Y2CuGa8 (P4/mmm), +0.5% uniaxial strain along [100] by r2SCAN meta-GGA => density of states within about 0.4 eV of the Fermi level 0.350 states/eV per atom, energy relative to the unstrained cell 0.159 meV/atom, uniaxial stress, positive in tension 0.503 GPa
cubic RbZnF3, +2% (110) biaxial strain by DFT (PBE) => static dielectric constant 10.1
Zr2S3Se (P3m1) by GLLB-SC => mean electron effective mass 0.62 electron masses
Si2N2O (Cmc21) by PBE0@PBE => calculated smallest direct gap 7.258 eV
BiCl3, 2D form, +1.6% in-plane uniaxial strain perpendicular to the shortest lattice vector, other dimensions fixed by DFT-LDA (remark: doubtful) => hole mass (harmonic mean over directions) 3.889 m_e
fcc Ag by PET-OMat-S (machine-learned potential) => shear modulus (Hill average) 21.73 GPa, Young's modulus (Hill average) 60.21 GPa, elastic constant C11 102.5 GPa, elastic constant C12 80.07 GPa, elastic constant C44 33.82 GPa [experiment: shear modulus 30 GPa (bulk), Young's modulus 83 GPa (fcc), C11 120 GPa (fcc, single crystal, 298 K), C12 93 GPa (cubic, single crystal, 298 K, adiabatic), C44 46 GPa (single crystal, 300 K)]
TiV3O8 (P2/m) by revTPSS (remark: doubtful: it includes the strain energy of another functional's geometry) => formation energy -2.46 eV per atom
cubic BaTiO3 (Pm-3m) by r2SCAN meta-GGA => calculated band gap 2.23 eV [experiment: band gap 3.41 eV (thermal gap from high-temperature equilibrium conductivity (above 600 C), conductivity minimum vs PO2)]
ScTaO4 (P21) by MACE-MPA-0 (machine-learned potential) => volume 11.2 Å³ per atom
TiVSi2 (R-3m) by PET-MAD-S 1.6 (machine-learned potential) => volume 15.2 Å³ per atom
Pb2TiSnO6 (Fm-3m) by PBE0 => calculated smallest direct gap 4.878 eV
Sr4GeBr4 (P-43m), at the lattice parameters of Ca4GeBr4 by HSE06 hybrid DFT => calculated smallest direct gap 0.801 eV
PtGa2 (I4/mcm) by DFT (PBE) => volume 17.0 Å³ per atom [experiment: PtGa2 (Fm-3m): volume 17.21 Å³/atom (diffraction)]
AgCu2Bi (F-43m) by RPBE => density of states within about 0.2 eV of the Fermi level 0.354 states/eV per atom, mean Fermi velocity 7.508 10⁵ m/s
ScInSi2O7 (C2/m) by MACE-MPA-0 (machine-learned potential) => shear modulus (Hill average) 65.50 GPa, Young's modulus (Hill average) 171.7 GPa, highest zone-centre vibration of the computed cell 1085 cm⁻¹, energy relative to the C2 order -4.062 meV/atom, Poisson's ratio (Hill average) 0.310, longitudinal speed of sound in a polycrystal 7.660 km/s
In6As5Sb (P3m1), (11-20)-plane biaxial strain: -4.5%, cell clamped out of plane by PET-OMat-S (machine-learned potential) => energy relative to the unstrained cell 46.77 meV/atom, mean in-plane stress, positive in tension -5.927 GPa
NaAuTe (P63/mmc), +0.5% strain applied along the [0001] axis by MACE-MPA-0 (machine-learned potential) => volume 28.2 Å³ per atom [experiment: unstrained NaAuTe (P63/mmc): volume 25.54 Å³/atom (diffraction)]
Ta3WO8 (Cmmm) by WC (remark: doubtful: it includes the strain energy of another functional's geometry) => formation energy -2.45 eV per atom
La2CuS4 (I4/mmm) by SevenNet-0 (machine-learned potential) => elastic constant C44 22.31 GPa, Poisson's ratio (Hill average) 0.363, longitudinal speed of sound in a polycrystal 4.897 km/s, transverse speed of sound in a polycrystal 2.273 km/s, elastic Debye temperature 272.6 K
Ga2Al2GeO8 (Cm) by DFT (PBE) (remark: doubtful: it includes the strain energy of another functional's geometry) => formation energy -2.18 eV per atom
W2S3Se, sheet, +1.5% uniaxial strain along a shortest lattice vector by MACE-MPA-0 (machine-learned potential) => energy relative to the unstrained cell 2.584 meV/atom, uniaxial stress, positive in tension 1.825 N/m
TiRuO4 (P-421m) by r2SCAN meta-GGA => volume 10.4 Å³ per atom
CrPO5 (P4/n) by DFT (PBEsol) => formation energy -2.02 eV per atom
HfW2VO8 (P-4m2) by WC => density of states within about 0.4 eV of the Fermi level 0.429 states/eV per atom, spin polarisation near the Fermi level 8.19 %, largest spin moment on one atom 1.268 μB
Zr3VS8, 2D form by DFT (PBEsol) => density of states within about 0.2 eV of the Fermi level 0.358 states/eV per atom, spin polarisation near the Fermi level 94.81 %, largest spin moment on one atom 0.941 μB
TaMo3N4 (R-3m) by PET-OMat-S (machine-learned potential) => shear modulus (Hill average) 66.67 GPa, Young's modulus (Hill average) 186.8 GPa, elastic constant C11 402.7 GPa, elastic constant C12 267.8 GPa, elastic constant C13 289.9 GPa, elastic constant C33 333.2 GPa
Co8SiGe3 (P-6m2), pressure: 2.5 GPa by r2SCAN meta-GGA => density of states within about 0.4 eV of the Fermi level 0.974 states/eV per atom
Tb5Eu3Pt2In2 (F-43m) by PBE+U => formation energy -0.62 eV per atom
MgSnP2 (I-42d) by DFT-LDA => hole mass (harmonic mean over directions) 0.214 m_e
Al2AsP (P3m1), +3% (10-10) biaxial strain by GW (G0W0 from PBE) => calculated smallest direct gap 2.263 eV
cubic SrZrO3, pressure: 7.5 GPa by GW (G0W0 from PBE) => calculated band gap 5.01 eV
wurtzite InSb (P63mc), +1.6% biaxial strain in the (0001) plane by PBE+D3(BJ) (remark: without LO-TO splitting) => highest zone-center phonon frequency 169 cm⁻¹ [experiment: unstrained InSb (zinc blende, F-43m): highest zone-centre phonon 180 cm⁻¹ (Raman spectroscopy)]